Computed values

DFT-PBE run on CSi3 (space group R3m), B_Si (next to 1 C), substitution level 1/21 (remark: doubtful) finished: average DOS within approximately ±0.4 eV of the Fermi level = 0.184 states/eV per atom
DFT (LDA) run on ordered W0.5Mo0.5N (space group P3m1), C_N (site 4 of 4), substitution level 1/16 finished: average DOS within approximately ±0.4 eV of the Fermi level = 0.348 states/eV per atom
r2SCAN+D3(BJ) run on TiZrHf2S8 (space group P2/m) finished: lattice parameter a = 8.499 angstrom, b-axis lattice constant = 3.591 angstrom, c = 8.537 angstrom, mass density = 4.806 g/cm³, average nearest-neighbor distance = 2.496 angstrom, conventional unit cell angle β = 93.60 degrees
DFT-PBEsol run on delta-WN (space group P-6m2), Sb_W, x_Sb = 25% finished: lattice parameter a = 2.952 angstrom, c = 2.968 angstrom, average distance from the dopant site to its 6 nearest neighbors = 2.359 angstrom, ΔV_atom/V_atom = 10.37 %
r2SCAN+D3(BJ) run on MoNbS4 (space group Cm), Ta_Nb, x_Ta = 25% finished: lattice parameter a = 12.18 angstrom, b-axis lattice constant = 3.261 angstrom, c = 5.655 angstrom, average distance from the dopant site to its 6 nearest neighbors = 2.442 angstrom, ΔV_atom/V_atom = 0.086 %
DFT-PBE run on WHfN2 (space group P-3m1) finished: average DOS within approximately ±0.2 eV of the Fermi level = 0.220 states/eV per atom, mean Fermi velocity ⟨vF⟩ = 4.127 10⁵ m/s
optB88-vdW run on LaThIr6B4 (space group P6/mmm) (remark: doubtful: it includes the strain energy of another functional's geometry) finished: formation energy per atom = -0.7 eV atom⁻¹
DFT-PBEsol run on CoRu(11-20) surface (space group R-3m), d_slab = 7.7 Å (remark: not the ground state) finished: average DOS within approximately ±0.2 eV of the Fermi level = 1.499 states/eV per atom, spin polarization ratio near the Fermi energy = -6.74 %, maximum spin magnetic moment on a single atom = 1.455 μ_B
DFT (LDA) run on Ti4S4TeSe3, Cl_Se in a sheet, substitution level 1/9 finished: calculated HOMO-LUMO gap = 0.000 eV
PBE+D3(BJ) run on NbHfS4 (space group P-3m1), Ta_Hf, substitution level 1/4 finished: substitution energy = 1.5 eV
HSE03 run on Mn3MgLi2O8 (space group R-3m) finished: maximum spin magnetic moment on a single atom = 2.691 μ_B [measured: Mn3MgLi2O8 (cation-ordered cubic spinel, P4332): ordered moment 3 μB (powder, for Mn, 1.8 K, SQUID magnetisation isotherm up to 7 T)]
SevenNet-0 (machine-learned potential) run on TiZrHf2O8 (space group Cmm2) finished: mean atomic volume = 12 Å3/atom
PW91 run on PtSeTe (space group P3m1), Sb_Pt, x_Sb = 25% finished: average DOS within approximately ±0.4 eV of the Fermi level = 0.397 states/eV per atom
DFT (LDA) run on ordered Ge0.8Si0.2 (space group C2/m), Si_Ge[0] (site 2 of 4), supercell size: 30 atoms finished: mean radial displacement of the defect's first coordination shell (positive outward) = -0.038 angstrom, maximum atomic displacement in the host lattice = 0.039 angstrom
LAK run on MoW2S5Se (space group Cm), two-dimensional structure, thickness of 2 layers (remark: doubtful) finished: conduction band minimum below the vacuum level = 4.3 eV
DFT-PBEsol run on InHF2 (space group P4/mmm), Ti_In, substitution level 1/8 finished: calculated largest energy gap near the Fermi level = 1.373 eV, calculated HOMO-LUMO gap = 0.000 eV
DFT-HSE06 run on ZnSe, (11-20)-oriented film, thickness of about 8 Å, with substitution of the outermost Se by S finished: calculated direct gap Eg,dir = 3.222 eV
DFT-PBE run on TiO2-B(001) surface, d_slab = 12.7 Å finished: ionization energy = 6.9 eV [measured: TiO2 (P42/mnm): ionisation energy 7.36 eV (single crystal, (001) face, photoelectron spectroscopy)]
DFT-r2SCAN run on SrHBr (space group P4/nmm), V_H[0], supercell size: 24 atoms finished: M_tot per cell = 0.999 μ_B, maximum spin magnetic moment on a single atom = 0.046 μ_B
DFT-PBE run on AuRb(110) surface (space group Pm-3m), d_slab = 14.8 Å finished: surface energy γ = 0.1 J/m²
DFT-r2SCAN run on Cd2MgS3 (space group Pmn21) finished: calculated direct gap Eg,dir = 2.030 eV
DFT-PBEsol run on Ni2Fe2AsP (space group R-3m) finished: mean atomic volume = 12 Å3/atom
DFT-PBEsol run on anti-Ruddlesden-Popper Ca4P2O(100) surface, d_slab = 11.3 Å finished: ionization energy = 2.9 eV
DFT-PBE run on In3Ga2P5 (space group I-4m2), (100) surface, 6.1 Å film finished: ionization energy = 5.2 eV